1. terbium copper arsenide (TbCuAs2) in No. 129, (001) plane strained biaxially by +0.75%: r²SCAN volume 19 Å³/atom; vs expt.: unstrained TbCuAs2 (P4/nmm): volume 18.83 Å³/atom (293 K, diffraction)
2. Cd5ZnSSe5 in No. 156: LDA volume 25 Å³/atom
3. Sn2SiSe3S in No. 8, Cm configuration, 39% heteroatomic pairs: HSE06 (remark: doubtful: it relaxed to a cell whose proportions differ from the given one's by over 8%) volume 33 Å³/atom
4. Pt5Cu7 intermetallic in No. 8: MEAM (force field) volume 13 Å³/atom
5. TiMo2Si3C6 in No. 156: MACE-MPA-0 (machine-learned potential) volume 12 Å³/atom
6. ordered Cd0.5Hg0.5Se in No. 122: LDA volume 27 Å³/atom
7. lanthanum scandium indium oxide (La2ScInO6) in No. 14, under an applied pressure of 3 GPa: PBEsol volume 13 Å³/atom
8. titanium gallium carbide (Ti3GaC) in No. 221: HSEsol+SOC volume 14 Å³/atom
9. chromium niobium oxide (CrNbO3) in No. 167: PBEsol volume 11 Å³/atom
10. chromium tin phosphide (Cr6SnP) in No. 200: r²SCAN volume 12 Å³/atom
11. CaTiIrAl intermetallic in No. 216: LDA volume 16 Å³/atom
12. Ce3Pt4Ge2Si2 in No. 71: PBEsol volume 19 Å³/atom
13. silver iron sulfide (AgFeS2) in No. 82: HSE06 volume 21 Å³/atom; vs expt.: AgFeS2 (I-42d): volume 20.04 Å³/atom (diffraction)
14. Cu2In3Bi2 in C2/m: HSE12 volume 23 Å³/atom
15. cesium lithium rhodium fluoride (Cs2LiRhF6) in No. 164, +2% [11-20] uniaxial strain: PET-MAD-S 1.6 (machine-learned potential) volume 17 Å³/atom
16. Nb5Ni2 intermetallic in No. 139: PET-MAD-S 1.6 (machine-learned potential) volume 16 Å³/atom